Simulation summary

DFT (PBE) predicts that marcasite FeTe2 in Pnnm, orthorhombic (remark: doubtful: it includes the strain energy of another functional's geometry) has a formation energy of -0.11 eV/atom. In experiments on it, the formation enthalpy is -17.2 kcal/mol (298 K).
DFT (PBEsol) predicts that the (010) surface plane of alumotantite (AlTaO4) (11.3 Å film) has a mean distance to the nearest neighbour of 1.839 Å, a distance between the film's outermost nuclei of 10.08 Å and a shortest distance between two atoms of 1.773 Å.
DFT (PBEsol) predicts that Ba3SiO5 in I4/mcm has a formation energy of -2.98 eV/atom.
MACE-MPA-0 (machine-learned potential) predicts that Ga4Al4N2As5P in Cm has a formation energy of -0.43 eV/atom.
rev-vdW-DF2 gives the neutral silicon self-interstitial in GeSi2 in I-4m2, tetragonal (30-atom cell, Si-rich) (remark: doubtful: it includes the strain energy of another functional's geometry) a formation energy of 3.78 eV.
vdW-DF-cx predicts that ordered W0.75Mo0.25S2 in Imm2, orthorhombic has a computed widest gap near the Fermi level of 0.863 eV and a computed gap between filled and empty levels of 0.863 eV. In experiments on W0.75Mo0.25S2 (alloy, P63/mmc), the optical gap is 1.9 eV (1 layer, reflectance contrast at room temperature).
DFT (PBEsol) gives PdCuSn2 in Pnnm, orthorhombic a volume of 19.0 Å³/atom.
DFT (PBE) predicts that rutile HfO2 (001) (4.8 Å film) has a surface energy of 2.24 J/m2.